Simulation summary

Crystal; Symmetry; System; Functional; Result; measured
tetragonal Ag3Cu3N2; P-4m2; -1.5% [110] uniaxial strain; DFT-PBE; "a 4.086 angstrom; lattice parameter c 8.167 angstrom; D_calc 6.607 g cm⁻³; mean nearest-neighbour distance 2.007 angstrom; shortest bond length from Cu to its first coordination sphere 1.899 angstrom; distance from copper to the furthest atom in its first coordination sphere 2.043 angstrom"; -
monoclinic ordered Hg0.375Zn0.625S; Pm; +2% [010] uniaxial strain; DFT (LDA); "a 6.712 angstrom; lattice parameter b 3.933 angstrom; lattice parameter c 12.68 angstrom; D_calc 5.881 g cm⁻³; mean nearest-neighbour distance 2.337 angstrom; shortest bond length from Hg to its first coordination sphere 2.491 angstrom"; -
monoclinic ordered ZnGe0.5Si0.5N2; P2_1; biaxially strained by -3% in the (001) plane; DFT-PBEsol; "a 5.184 angstrom; lattice parameter b 4.949 angstrom; lattice parameter c 6.484 angstrom; D_calc 5.740 g cm⁻³; mean nearest-neighbour distance 1.826 angstrom; shortest bond length from Ge to its first coordination sphere 1.833 angstrom"; -
tetragonal Ca3CrO4F; I4/mcm; -; PBE+U; "a 6.401 angstrom; lattice parameter c 11.47 angstrom"; -
greenockite (CdS); -; -; DFT-PBE; "a 4.200 angstrom; lattice parameter c 6.836 angstrom; D_calc 4.594 g cm⁻³; mean nearest-neighbour distance 2.568 angstrom"; a = 4.139, c = 6.719 Å (X-ray diffraction), density = 4.82 g/cm³ (greenockite, hexagonal)
hexagonal BaHgPbSe3; P-6; -; DFT-PBE; "a 7.609 angstrom; lattice parameter c 5.092 angstrom; D_calc 5.086 g cm⁻³; mean nearest-neighbour distance 2.935 angstrom; shortest bond length from Se to its first coordination sphere 2.595 angstrom; distance from selenium to the furthest atom in its first coordination sphere 2.595 angstrom"; -
rhombohedral ordered GaP0.5Sb0.5; R3m; biaxially strained by -2.4% in the (11-20) plane; DFT-PBE; "a 4.091 angstrom; lattice parameter c 39.71 angstrom; D_calc 4.962 g cm⁻³; mean nearest-neighbour distance 2.446 angstrom; shortest bond length from Ga to its first coordination sphere 2.343 angstrom; distance from gallium to the furthest atom in its first coordination sphere 2.641 angstrom"; -
orthorhombic PtNiSi2; Pmc2_1; at a pressure of 10 GPa; DFT-PBEsol; "a 3.393 angstrom; lattice parameter b 5.688 angstrom; lattice parameter c 5.269 angstrom; D_calc 10.12 g cm⁻³; mean nearest-neighbour distance 2.285 angstrom; shortest bond length from Si to its first coordination sphere 2.256 angstrom"; -
Co2PF; R-3m; at 2 GPa; DFT-PBEsol; "a 2.660 angstrom; lattice parameter c 19.47 angstrom; D_calc 7.005 g cm⁻³; mean nearest-neighbour distance 2.207 angstrom; shortest bond length from P to its first coordination sphere 2.179 angstrom; distance from phosphorus to the furthest atom in its first coordination sphere 2.179 angstrom"; -
tetragonal ordered Ba0.5Sr0.5ZrO3; P4/mmm; biaxially strained by -1.5% in the (001) plane; DFT (LDA); "a 4.050 angstrom; lattice parameter c 8.282 angstrom; D_calc 6.154 g cm⁻³; mean nearest-neighbour distance 2.201 angstrom; shortest bond length from Zr to its first coordination sphere 2.025 angstrom; distance from zirconium to the furthest atom in its first coordination sphere 2.100 angstrom"; -
ZrNbN2; P4/mmm; +2.4% biaxial strain in the (001) plane; DFT-PBE; "a 3.264 angstrom; lattice parameter c 4.459 angstrom; D_calc 7.417 g cm⁻³; mean nearest-neighbour distance 2.230 angstrom; shortest bond length from N to its first coordination sphere 2.230 angstrom; distance from nitrogen to the furthest atom in its first coordination sphere 2.308 angstrom"; -
trigonal MoVS2Se2; P3m1; biaxially strained by -1.2% in the (0001) plane; PBE+D3(BJ); "a 3.175 angstrom; lattice parameter c 12.21 angstrom; D_calc 5.750 g cm⁻³; mean nearest-neighbour distance 2.405 angstrom; shortest bond length from Mo to its first coordination sphere 2.393 angstrom; distance from molybdenum to the furthest atom in its first coordination sphere 2.518 angstrom"; -
tetragonal Fe3CoNi2; P4/mmm; -; DFT-PBE; "a 2.517 angstrom; lattice parameter c 10.71 angstrom; D_calc 8.418 g cm⁻³; mean nearest-neighbour distance 2.517 angstrom; shortest bond length from Ni to its first coordination sphere 2.517 angstrom; distance from nickel to the furthest atom in its first coordination sphere 2.523 angstrom"; -
Zn2SSe; P3m1; -; DFT-r2SCAN; "a 3.905 angstrom; lattice parameter c 25.58 angstrom; D_calc 4.753 g cm⁻³; mean nearest-neighbour distance 2.367 angstrom"; -
monoclinic ordered Si0.25Ge0.75O2; C2; -; DFT-PBEsol; "a 7.067 angstrom; lattice parameter b 7.058 angstrom; lattice parameter c 7.091 angstrom; D_calc 3.512 g cm⁻³; mean nearest-neighbour distance 1.700 angstrom; conventional-cell β 90.05 deg"; -
trigonal Cd4Hg2SeTe5; P3m1; -; DFT-PBEsol; "a 4.553 angstrom; lattice parameter c 22.29 angstrom; D_calc 6.506 g cm⁻³; mean nearest-neighbour distance 2.773 angstrom; shortest bond length from Se to its first coordination sphere 2.671 angstrom; distance from selenium to the furthest atom in its first coordination sphere 2.718 angstrom"; -